Calculated properties

Compound, Symmetry, Case, Functional, Result, experiment
tetragonal HfTa₂C₃, "I4/mmm, tetragonal", -, PBEsol, lattice constant a 3.177 Å; lattice constant c 13.46 Å; density 14.09 g/cm³; mean distance to the nearest neighbour 2.228 Å, -
ZB GaAs, -, under biaxial strain of -3% in the (111) plane, PBEsol, lattice constant a 5.607 Å; density 5.457 g/cm³; mean distance to the nearest neighbour 2.419 Å; shortest distance from Ga to its first shell of neighbours 2.419 Å; longest distance from Ga to its first shell of neighbours 2.457 Å; strain normal to the (111) plane 1.580 %, "unstrained GaAs (cubic zinc blende, F-43m): a = 5.653 Å (XRD peak at bulk reference position); unstrained GaAs (zincblende, F-43m): density 5.31 g/cm³ (300 K)"
tetragonal ordered Ge₀.₂₅Si₀.₇₅, "P4̄m2, tetragonal", -, r2SCAN, lattice constant a 3.884 Å; lattice constant c 5.485 Å; density 3.149 g/cm³; mean distance to the nearest neighbour 2.369 Å; shortest distance from Si to its first shell of neighbours 2.361 Å; longest distance from Si to its first shell of neighbours 2.393 Å, -
wurtzite ZnS, "P6₃mc, hexagonal", at 8 GPa, PBEsol, lattice constant a 3.672 Å; lattice constant c 6.050 Å; density 4.580 g/cm³; mean distance to the nearest neighbour 2.255 Å; shortest distance from S to its first shell of neighbours 2.255 Å; longest distance from S to its first shell of neighbours 2.256 Å, "ZnS (wurtzite 2H, P63mc) at ambient pressure: density 4.09 g/cm³ (X-ray density); ZnS (wurtzite, P63mc) at ambient pressure: a = 3.84, c = 6.28 Å"